Computed values

formula	space group	case	functional	remark	result	measured
HgBr	I4/mmm	-	r2SCAN+D3(BJ)	without LO-TO splitting	highest-frequency Γ mode without LO–TO splitting 210 1/cm	highest zone-centre phonon = 221 cm⁻¹ (tetragonal, Raman spectroscopy)
Sr2NiAl	R3m	-	OFR2	-	electronic density of states near the Fermi level (within about 0.2 eV) 0.865 states/eV per atom; mean Fermi speed 3.720 10⁵ m/s	-
MgLuNS	P4/mmm	cell parameters taken from MgScNS	r2SCAN	-	average nearest-neighbour interatomic distance 2.370 angstrom; ⟨d_NN⟩ (Lu site, 6-fold coordination) 2.431 angstrom	-
BeHgPb2As4	I-42m	-	r2SCAN	-	volume per atom 26 Å3/atom	-
MgAg2Zn	P4/mmm	-	r2SCAN	-	crystal density 7.627 g/cm³; average nearest-neighbour interatomic distance 2.792 angstrom; cell length a 4.391 angstrom; length of lattice vector c 3.448 angstrom; ⟨d_NN⟩ (Ag site, 12-fold coordination) 2.896 angstrom	-
Ca2ZnO3	Immm	-	MACE-MPA-0 (machine-learned potential)	-	frequency of the lowest Γ-point optical mode (negative values denote imaginary frequencies) -120.7 1/cm	-
BaAu2O4	I4_1/a	uniaxial ε_[001] = +2.4%, ε_⊥ = 0	WC	-	E_strained − E_unstrained 6.479 meV per atom; σ (uniaxial, tension positive) 5.607 GPa	-
Mg2SnZnO4	Pmm2	-	SG4	-	directional harmonic mean hole mass ⟨1/m_h*⟩⁻¹ 0.843 mₑ	-
HfZr2SSe5	Cm	-	MS1	doubtful	CBM effective mass 0.52 mₑ	-
LaZnPO	R-3m	-	r2SCAN+D3(BJ)	-	volume per atom 18 Å3/atom	-
NbIr3Si4	R3	-	MACE-MPA-0 (machine-learned potential)	without LO-TO splitting	highest-frequency Γ mode without LO–TO splitting 395 1/cm	-
HfVSi2O7	C2	under 1.5 GPa pressure	PBEsol	-	maximum atom-resolved spin moment 2.274 μB	-